Computed values

Formula	Space group	Case	Method	V/N [A^3/atom]	expt.
MoSi2-type CuHf2	I4/mmm	-	PBEsol	18.0	volume = 18.64 Å³/atom (diffraction)
ZrTi9Ge6	Amm2	+0.8% biaxial strain in the (010) plane	PET-OMat-S (machine-learned potential)	16.7	-
GaInSb2	P3m1	-	r²SCAN	32.0	-
A15 IrMo3	-	-0.75% (110) biaxial strain	r²SCAN	15.3	-
Co3SeSn2S	R3m	-	PET-OMat-S (machine-learned potential)	16.3	-
niobium mononitride (NbN)	Fm-3m	-	rVV10	11.3	volume = 10.50 Å³/atom (diffraction)
Cr4MgO8	F-43m	spin polarisation off	PBE	9.7	-
SnAl2BaO6	R3	-	MACE-MPA-0 (machine-learned potential)	11.8	-
Ru3TaN4	P-3m1	-	PET-OMat-S (machine-learned potential)	10.9	-
MoTiSi4	F222	-	PET-MAD-S 1.6 (machine-learned potential)	13.5	-
TaMo2	Fmmm	-	MACE-MPA-0 (machine-learned potential)	16.5	-
LaBa2SbO6	C2/m	-	SevenNet-0 (machine-learned potential)	16.6	-
Er7Mn4C9	C2/m	-	PBE	14.6	-
InNa2Cl3	P-3m1	-	PBEsol	24.5	-
VTaSc2O8	I-4	-2% (001) biaxial strain	MACE-MPA-0 (machine-learned potential)	10.9	-
ZnMgCl4	P-4m2	-	rev-vdW-DF2	24.9	-